crystal	symmetry	system	expt.	functional	remark	calculated direct gap E$_{g}$^dir [eV]
NaSmP$_{2}$S$_{6}$	P2$_{1}$/c	structure from r2SCAN relaxation	-	HISS	4f levels left out	4.37
BaMnF$_{4}$	Cmc2$_{1}$	-	-	HSE06+D3	-	5.26
CdCl$_{2}$	R-3m	structure relaxed with r2SCAN+rVV10	band gap 6.4 eV (single crystal, near-normal-incidence reflectance)	an optimally tuned hybrid with spin-orbit coupling	-	6.69
CaAl4O7	C2/c	-	-	HSE06+D3	-	5.97
KCN	Pmmn	-	-	r²SCAN+D4	-	5.91
CsSmGeSe$_{4}$	P2$_{1}$2$_{1}$2$_{1}$	structure relaxed with r2SCAN+rVV10	band gap 2.2 eV	G₀W₀@PBE	4f levels left out	3.04
zabuyelite (Li$_{2}$CO$_{3}$)	-	-	optical gap 7.5 eV (roughly, between 7.1 and 7.6 eV by the onset's assumed shape, at 295 K, by reflection electron energy loss spectroscopy)	optB86b-vdW	-	5.20
Ag3CuS2	I41/amd	-	band gap 1.05 eV (jalpaite, 298 K, direct)	PBE0	-	1.69
KTA (KTiO(AsO$_{4}$))	-	-	optical gap 3.29 eV (along a, polarized transmission)	HSE06	-	5.03
α-BaZn2As2	Pnma	-	-	revPBE	-	0.42
cubic BaF$_{2}$	-	-	smallest direct gap 11.0 eV (far-UV reflectance)	B3LYP	-	8.94
alpha-Co$_{2}$SiO$_{4}$	-	-	-	r²SCANh	-	3.08